crystal; space group; case; observed; method; remark; result
w-aluminium nitride; -; (10-10)-oriented surface, 5.4 Å thin film; -; GGA-PBEsol; -; E_surf 2.18 J/m^2
NbTa2N3; P3, trigonal; tungsten dopant on a niobium site (W_Nb) (3-fold site), site fraction 1/6; -; MACE-MPA-0 (machine-learned potential); -; energy of substitution 0.96 eV
WTaGe2Si2; -; (100)-oriented slab, thickness ≈ 8 Å, indices referred to the ordered cell, Pt substituted for the outermost Ge; -; GGA-PBE; -; work function φ 4.78 eV
alpha-cristobalite silicon(IV) oxide; P41212, tetragonal; -; formation enthalpy = -909.5 kJ/mol (α-cristobalite, 298 K); vdW-DF-cx; doubtful: it includes the strain energy of another functional's geometry; formation enthalpy -2.88 eV/atom
Al2Th3; P4/mbm, tetragonal; neutral nitrogen interstitial defect (N_i), 30-atom simulation cell; -; r2SCAN meta-GGA; -; density of states within about 0.4 eV of the Fermi energy 0.943 states/eV per atom
BST 50/50; Fm-3m, cubic; -; -; AM05; -; volume 12.3 Å3/atom
hexagonal diamond elemental tin; -; -; Sn (I41/amd): volume = 27.05 Å³/atom (diffraction); GGA-PBEsol; -; volume 34.7 Å3/atom
Al2PAs; Pm, monoclinic; carbon dopant on a phosphorus site (C_P) (site 2 of 3), 16.7% C substitution; -; GGA-PBE; -; "theoretical largest gap near EF 0.953 eV; theoretical HOMO-LUMO energy gap ΔEHL 0.000 eV"
SnGe4Si7; P1; neutral Si interstitial, 24-atom cell, from the pure elements; -; r2SCAN meta-GGA; -; energy of formation 3.96 eV
MnLaSi2; Cmcm, orthorhombic; (001)-oriented surface, 6.0 Å thin film; -; GGA-PBEsol; -; net magnetic moment μ 0.62 μB/atom
platinum; R-3m, rhombohedral; neutral carbon interstitial defect (C_i), in-plane strain: +2.4% biaxial, plane: (111), cell size: 27 atoms, μi = μi(pure element); -; DFT-LDA; doubtful; energy of formation 1.84 eV
ZrHfBr7Cl; P1, triclinic; -; -; PBE+D3(BJ); -; formation enthalpy -1.68 eV/atom
InB2N3; R-3c, rhombohedral; 2D form, 3-layer slab; -; PBE+D2; -; ionisation energy 5.41 eV
Bi2Se2Te; -; 2D form; -; rSCAN; -; electron affinity (EA) 4.89 eV
SnHfO4; P21/c, monoclinic; (010)-oriented surface, 4.8 Å thin film; -; GGA-PBE; -; theoretical direct band gap 2.408 eV
Pt2STe; -; sheet; -; WC; doubtful; work function φ 4.63 eV